Computed values

[r2SCAN+rVV10 with HSE06 band edges] monoclinic TaON (100) covered by pyroxene-type BiGaO₃ (001): valence band step from TaON to BiGaO₃ = 0.426 eV, conduction band step from TaON to BiGaO₃ = 0.289 eV
[r2SCAN+rVV10] film of L12 NbIr₃ (100) on hexagonal Si₃N₄ (101̄0) (remark: this method failed a lab check: work of separation): ideal work of separation = 3.42 J m⁻²
[r2SCAN+rVV10] Pt(111) on ZrO2(101) (tetragonal zirconia structure): interface spacing = 2.04 Å
[r2SCAN+rVV10 with HSE06 band edges] hexagonal Nd₂O₃ (0001) covered by orthorhombic MgTi₂O₅ (001) (remark: 4f levels left out): valence band step from Nd₂O₃ to MgTi₂O₅ = -0.737 eV, conduction band step from Nd₂O₃ to MgTi₂O₅ = -1.56 eV
[r2SCAN+rVV10] film of orthorhombic Ag₃Sn (001) on orthorhombic AuSn₄ (001): ideal work of separation = 1.10 J m⁻², shortest film–substrate distance = 2.78 Å, contact potential difference Φ(Ag₃Sn) − Φ(AuSn₄) = 0.156 eV
[r²SCAN] CSn₃Zr₅ (P6₃/mcm): crystal density = 7.51 g cm⁻³, energy relative to the most stable decomposition products = -21 meV atom⁻¹, cohesive energy = 5.86 eV per atom, density of states at the Fermi energy = 0.64 per eV per atom
[r2SCAN+rVV10] film of orthorhombic NiGe (101) on tetragonal La₂O₂Te (101): shortest film–substrate distance = 1.91 Å, potential step due to the interface dipole = 2.57 eV
[r2SCAN+rVV10 with HSE06 band edges] Pd(111) on CaMoO4(001) (scheelite structure): Schottky barrier to the conduction band = 1.14 eV
[r²SCAN] In₂O₉Sc₄ (P3̄c1): net magnetization = 0.00 Bohr magnetons per atom
[r2SCAN+rVV10] Pnma Ca2Ge(011) on C2/m SrBi2O4(100): ideal work of separation = 0.666 J m⁻², shortest film–substrate distance = 2.27 Å, potential step due to the interface dipole = 0.557 eV
[r2SCAN+rVV10] film of cubic Ca (111) on cubic RuSi (100) (remark: this method failed a lab check: work of separation): ideal work of separation = 2.68 J m⁻²
[r²SCAN] NiSi/ZnSe (001) contact: energy per unit interface area = 1.57 J m⁻²
[r2SCAN+rVV10 with HSE06 band edges] P63/mmc WS2(0001) on F-43m CdTe(111)B: valence band step from CdTe to WS₂ = -0.420 eV, conduction band step from CdTe to WS₂ = -0.207 eV
[r2SCAN+rVV10 with HSE06 band edges] tetragonal CuGaTe₂ (110) covered by hexagonal SrAs (101̄0): valence band step from CuGaTe₂ to SrAs = -0.139 eV, conduction band step from CuGaTe₂ to SrAs = -0.767 eV
[r2SCAN+rVV10] film of tetragonal CuAl₂ (110) on tetragonal AgInS₂ (110), lattice match 2 (remark: this method failed a lab check: work of separation): ideal work of separation = 1.23 J m⁻²
[r2SCAN+rVV10] interface between Zr (0001) and ThO₂ (110): interface spacing = 2.40 Å
[r2SCAN+rVV10 with HSE06 band edges] tetragonal Ba₂CaWO₆ (112) covered by rhombohedral BaTiO₃ (112̄0): valence band step from Ba₂CaWO₆ to BaTiO₃ = 0.264 eV, conduction band step from Ba₂CaWO₆ to BaTiO₃ = -0.315 eV
[r2SCAN+rVV10] interface between Ti (0001) and SrF₂ (110): interface spacing = 2.21 Å
[r²SCAN] B20 nickel monosilicide (P2₁3): E_form = -0.37 eV per atom [expt.: NiSi (Pnma): formation enthalpy = -86.3 kJ/mol]
[r2SCAN+rVV10] R-3c Ga2O3(0001) on R-3m Sb2Te3(0001): ideal work of separation = 0.427 J m⁻², shortest film–substrate distance = 2.91 Å, potential step due to the interface dipole = 0.845 eV
[r2SCAN+rVV10] film of Th3P4-type Th₃Sb₄ (110) on cubic Si (110): ideal work of separation = 1.71 J m⁻², shortest film–substrate distance = 2.52 Å, potential step due to the interface dipole = -0.664 eV
[r2SCAN+rVV10] Im-3m W(100) on R-3m AgScO2(01-12) (remark: this method failed a lab check: work of separation): ideal work of separation = 3.32 J m⁻²
[r2SCAN+rVV10 with HSE06 band edges] rhombohedral InSe (0001) covered by tetragonal AlInP₂ (100) [zincblende (110)]: valence band step from InSe to AlInP₂ = -0.0800 eV, conduction band step from InSe to AlInP₂ = 0.983 eV
[r2SCAN+rVV10] film of A15 Nb₃Te (110) on pyrochlore Ca₂Ta₂O₇ (110) (remark: this method failed a lab check: work of separation): ideal work of separation = 2.23 J m⁻²
[r2SCAN+rVV10] P4/mbm V3B2(201) on Cmcm ZrSi2(021): ideal work of separation = 3.49 J m⁻², shortest film–substrate distance = 2.06 Å, contact potential difference Φ(V₃B₂) − Φ(ZrSi₂) = -0.277 eV
[HSE06 with r2SCAN's spin-orbit shift] InOCl on Bi2Se3: calculated energy gap of Bi₂Se₃ = 0.915 eV, calculated energy gap of InOCl = 4.25 eV
[r2SCAN+rVV10] film of trigonal Rb₂PtC₂ (112̄0) on tetragonal CuGaS₂ (103): ideal work of separation = 0.966 J m⁻², shortest film–substrate distance = 2.07 Å, potential step due to the interface dipole = -2.63 eV
[r²SCAN] RhSi on a HfO₂ substrate (remark: a learned potential made the glass; this method failed a lab check: effective work function on HfO₂): metal gate effective work function = 4.07 eV
[r2SCAN+rVV10] film of tetragonal Ti₄O₅ (101) on monoclinic NbAs₂ (001), lattice match 2: ideal work of separation = 3.64 J m⁻², shortest film–substrate distance = 2.50 Å, contact potential difference Φ(Ti₄O₅) − Φ(NbAs₂) = -1.83 eV
[r2SCAN+rVV10 with HSE06 band edges] hexagonal Ta₂AlC (0001)/rhombohedral CaCN₂ (112̄0) stack, lattice match 3 (remark: this method failed a lab check: a barrier's change between two metals on one substrate): Schottky barrier to the conduction band = 2.03 eV, Schottky barrier to the valence band = 2.82 eV
[r2SCAN+rVV10 with HSE06 band edges] rhombohedral Ba₃W₂O₉ (011̄2) covered by cubic InAs (110): valence band step from Ba₃W₂O₉ to InAs = 3.32 eV, conduction band step from Ba₃W₂O₉ to InAs = -1.31 eV
[a dielectric-dependent hybrid + SOC] junction between SrZrO₃ and KTaO₃, (001) orientation, at the in-plane lattice constant of KTaO₃: valence band step from KTaO₃ to SrZrO₃ = -0.212 eV, calculated energy gap of SrZrO₃ = 5.90 eV, calculated energy gap of KTaO₃ = 3.77 eV